crystal  space group  system  functional  remark  highest phonon wavenumber at q = 0 (without LO–TO splitting) [1/cm]  lab value
ZrSiO4 (zirconium silicate)  #216  pressure: 5 GPa  PBE  without LO-TO splitting  1102  ZrSiO4 (zircon, tetragonal, I41/amd) at ambient pressure: highest zone-centre phonon = 1008 cm⁻¹ (Raman spectroscopy)
PbGe  #216  -  rev-vdW-DF2  without LO-TO splitting  169  -
ordered HgS0.875Se0.125  #156  -  Stillinger-Weber (force field)  without LO-TO splitting  347  -
MgCo3O4  #6  -  rigid-ion Morse (force field)  without LO-TO splitting  610  -
HfTa3Nb2N6  #156  -  MACE-MPA-0 (machine-learned potential)  without LO-TO splitting  480  -
MgCN2  R-3m  -  optB88-vdW  without LO-TO splitting  2080  -
Mn2OTe  P3m1  -  MACE-MPA-0 (machine-learned potential)  doubtful: it relaxed to a cell whose proportions differ from the given one's by over 8%; without LO-TO splitting  411  -
ordered In0.5Al0.5P0.5Sb0.5  #25  same cell size and shape as InGaPSb  r2SCAN  without LO-TO splitting  366  -
ordered Ge0.5Si0.5O2  #65  uniaxially strained by +1% along [100]  PBE  without LO-TO splitting  838  -
rocksalt yttrium monoselenide  #225  under biaxial strain of +2.4% in the (001) plane  PBEsol  without LO-TO splitting  221  -
CoAl3  #221  +3% [111] uniaxial strain, lateral dimensions fixed  PBE  without LO-TO splitting  406  -
SnS2  -  sheet  rev-vdW-DF2  without LO-TO splitting  340  -